We ran PBE on the (100) face of Ta₂NbAl₉ intermetallic [C2/m, #12] (film 20.4 angstroms in thickness) and found that its workfunction is 4.10 eV. We ran r2SCAN on K₄Br₃Cl [Pm3̄m, #221] and found that its one-third of the trace of the high-frequency dielectric tensor is 2.394, its zero-frequency electronic refractive index (directional average) is 1.547 and its ne − no is 0.000. When Si substituting for P (site 3 of 3) in Ga4Al2P3As3 [P3m1] (1 in 9) is calculated with r2SCAN, the substitutional energy is 2.09 eV. Measurements on bulk BAs (cubic (zinc blende), F-43m) find a band gap of 1.82 eV (single crystal, 300 K, UV-visible absorption). We ran r2SCAN on a sheet of BAs [Fmm2, #42] (2-layer stack) (remark: doubtful: the cell's symmetry or starting geometry may have kept it from a lower structure) and found that its calculated band gap is 0.69 eV. When the Ga_Si defect in ZrSiC₂ [R3m, #160] (1/7 substitution) is calculated with revTPSS (remark: doubtful: it includes the strain energy of another functional's geometry), the substitutional energy is 1.54 eV. When a sheet of GeBi₂Te₄ [R3m, #160] (1-layer) is calculated with LDA (remark: doubtful), the EA is 5.16 eV. When the Br_S defect (site 1 of 2) in Hg₂SSe [P3m1, #156] (1/8 substitution) is calculated with r2SCAN+rVV10, the calculated energy gap between occupied and unoccupied states is 0.000 eV. When SrBa₂Si₆N₂O₁₂ [P3, #143] is calculated with MACE-MPA-0+D3(BJ) (machine-learned potential), the volume is 13.6 Å³/atom. We ran LAK on a neutral C interstitial in Pt3Cd [Pm-3m] (32-atom cell, Pt-rich) (remark: doubtful: it includes the strain energy of another functional's geometry) and found that its defect formation enthalpy ΔHf is 1.38 eV. When a (110) film of Fe₃Ni₂ intermetallic (approx. thickness: 8 Å, orientation: {321} (parent cubic basis), substitution: Mn for outermost Fe) is calculated with PBEsol, the density of states N(E) averaged over approximately EF ± 0.2 eV is 1.048 states/eV per atom, the spin polarization P close to the Fermi level is -57.95 % and the highest spin moment of any atom is 3.346 Bohr magnetons. When the V_Zn[0] defect in ZnGeN₂ [R3̄m, #166] (28 atoms per supercell, pure elements as reference) is calculated with MACE-MPA-0 (machine-learned potential), the defect formation enthalpy ΔHf is 0.10 eV. In experiments on undoped FeNbO4 (alloy, Pbcn), the band gap is 2.08 eV (photoelectrochemical spectral response). We ran HSE06 on Mn substituting for Fe in FeNbO4 [F222] (1 in 8) and found that its calculated widest DOS gap near the Fermi level EF is 2.577 eV, its calculated energy gap between occupied and unoccupied states is 2.577 eV, its cell spin magnetic moment is 1 Bohr magnetons and its highest spin moment of any atom is 4.012 Bohr magnetons. When the (010) surface of Ge3SSeTe [Cm] (10.0 Å film) is calculated with PBE, the E_vac − E_VBM is 4.98 eV. When SnO2 (P42/mnm) is measured, the formation enthalpy is -138.1 kcal/mol (291 K). When rutile SnO2 [P42/mnm] is calculated with r2SCAN (remark: doubtful: it includes the strain energy of another functional's geometry), the enthalpy of formation is -1.96 eV/atom. We ran PBE+D3(BJ) on the Sb_Te defect in Ga₃InTeSe₃ [P3m1, #156] (1/4 substitution) (remark: doubtful: the moment doesn't fit the electron count, so bands are partly filled on this k-mesh) and found that its cell spin magnetic moment is 0.667 Bohr magnetons and its highest spin moment of any atom is 0.146 Bohr magnetons. When OsRuFe₆C₈ (osmium ruthenium iron carbide) [R3, #146] is calculated with LDA, the density is 8.739 g cm⁻³, the mean nearest-neighbour distance is 1.870 Å, the length of lattice vector a is 5.845 Å, the c lattice constant is 13.92 Å, the mean Ru–neighbor distance (4 nearest neighbors) is 1.997 Å and the mean Os–neighbor distance (4 nearest neighbors) is 1.998 Å. We ran PBE+D3(BJ) on a Ga₃As₂Sb(112̄0) slab [P3m1, #156] (film 4.1 angstroms in thickness) (remark: doubtful: it includes the strain energy of another functional's geometry) and found that its E_surf is 0.60 J/m². When MoW₃O₁₂ (molybdenum tungsten oxide) [Im3̄m, #229] is calculated with PBEsol (remark: doubtful: it includes the strain energy of another functional's geometry), the enthalpy of formation is -2.16 eV/atom. We ran r2SCAN on the V_K[0] defect (16-fold site) in K₂Ga₃ intermetallic [I4/mmm, #139] (cell size N_atoms = 30) and found that its average outward breathing displacement of the defect's nearest neighbours is -0.096 Å and its largest displacement magnitude among host-lattice atoms is 0.539 Å. We ran PBEsol on BaNbMnAs2 [I-4m2] and found that its magnetic moment per atom is 0.41 μ_B/atom. When a 3R-CaSi₂(112̄0) slab (film 9.5 angstroms in thickness) is calculated with vdW-DF, the E_surf is 1.12 J/m². We ran HSE06 on the P_Si defect in Ge₃Si [P3̄m1, #164] (1/8 substitution) (remark: doubtful) and found that its cell spin magnetic moment is 0.001 Bohr magnetons and its highest spin moment of any atom is 0.000 Bohr magnetons. We ran PBEsol on Li₃Ag intermetallic [Fm3̄m, #225] and found that its density of states N(E) averaged over approximately EF ± 0.2 eV is 0.374 states/eV per atom and its mean Fermi velocity ⟨vF⟩ is 7.492 10⁵ m/s. We ran revPBE+D3(BJ) on the (112̄0) face of In₂GaAl₂P₅ (indium gallium aluminum phosphide) [R3m, #160] (film 4.0 angstroms in thickness) and found that its E_vac − E_VBM is 5.88 eV.